Calculated properties

Compound; Space group; Case; Theory; Remark; Average volume per atom [A^3/atom]; experiment
L11 CuPt; R-3m; -; EAM (force field); -; 13; -
In4N3P; Pmm2; -; GFN1-xTB (tight binding); -; 19; -
triclinic YSc2GaN4; P1; -; PET-OMat-S (machine-learned potential); -; 12; -
trigonal In2Ga3AlAs6; P3m1; -; SevenNet-0+D3(BJ) (machine-learned potential); -; 25; -
V2TaNbO8; C2/m; -1.5% biaxial strain in the (100) plane; DFT (LDA); -; 10; -
monoclinic FeNiO2; C2/m; uniaxial strain ∥ [010]: +1%; RPBE; -; 10; -
monoclinic GeSi3O8; C2; (001)-plane biaxial strain: +1%; rigid-ion Morse (force field); -; 15; -
tetragonal TiNbN2; P4/mmm; (110)-plane biaxial strain: +2.4%; CHGNet 0.3.0 (machine-learned potential); -; 11; -
hexagonal LaMn2Li3; P6/mmm; -; MACE-MPA-0 (machine-learned potential); not the ground state; 19; -
trigonal YbMg2SbBi; P3m1; uniaxial strain ∥ [0001]: -1.5%; SevenNet-l3i5 (machine-learned potential); -; 29; -
tetragonal NaKNiF4; I4mm; (001)-plane biaxial strain: +2.4%; MACE-MPA-0 (machine-learned potential); -; 15; -
tetragonal Pd3Ag2Cu7; P-4m2; -; DFT-PBEsol; -; 13; -
trigonal HfSnSe4; P-3m1; -; MACE-MPA-0+D3(BJ) (machine-learned potential); -; 25; -
hexagonal TaPdGe; P-62m; -; PET-OMAD-S (machine-learned potential); -; 15; -
orthorhombic FePtNi2; Cmmm; -; EAM (force field); -; 11; -
CoNiSi4; P4/mmm; -2.4% uniaxial strain along [100]; GFN1-xTB (tight binding); -; 14; -
B2 IrAl; Pm-3m; -; PET-OMAD-S (machine-learned potential); -; 13; -
alpha-cobalt; P6_3/mmc; (0001)-plane biaxial strain: -1.2%; DFT-PBEsol; -; 10; unstrained Co (P63/mmc): volume = 11.07 Å³/atom (diffraction)
In4AlAs2Sb3; R3m; -; PET-OMAD-S+D3(BJ) (machine-learned potential); -; 30; -
Sr2HfTiO6; Amm2; -; MACE-MPA-0 (machine-learned potential); -; 13; -
orthorhombic In3PAs2; Imm2; -; PBEsol+D3(BJ); -; 27; -
trigonal WHf2SiO8; P3m1; at a pressure of 2 GPa; DFT-PBEsol; -; 25; -
orthorhombic NbMo; Cmmm; (001)-plane biaxial strain: -3%; SCAN; -; 16; -
Ti2TaNbSi8; Cm; -; DFT-PBEsol; -; 14; -
tetragonal HoMn4In4Sn2; I-42m; -; DFT-PBE; -; 21; -
AuCu3-type YTl3; Pm-3m; -; DFT-PBEsol; -; 26; volume = 25.71 Å³/atom (diffraction)
hexagonal WMo2C3; P-6m2; -; DFT (r2SCAN); -; 10; -
LuScAl2O6; R3; -; DFT-PBE; -; 10; -
HfPtS4; P2/m; +1.5% biaxial strain in the (100) plane; CHGNet 0.3.0+D3(BJ) (machine-learned potential); doubtful: it relaxed to a cell whose proportions differ from the given one's by over 8%; 19; -
ScZnGe; P-62m; -; vdW-DF-C09; -; 17; -
Heusler TiCo2Sn; -; -; optB88-vdW; -; 14; volume = 13.91 Å³/atom (diffraction)
cubic Na3SI; Pm-3m; -; PET-MAD-S 1.6 (machine-learned potential); -; 30; -